According to BEEF-vdW, rhombohedral YCsTe3O8 (space group R-3, No. 148) has a volume of 18 Å³/atom. Experimentally, it has a volume of 17.48 Å³/atom (298 K, diffraction).

According to r2SCAN0, cubic SnPtHf (space group F-43m, No. 216) has a volume of 21 Å³/atom. Experimentally, SnPtHf (F-43m) has a volume of 20.94 Å³/atom (diffraction).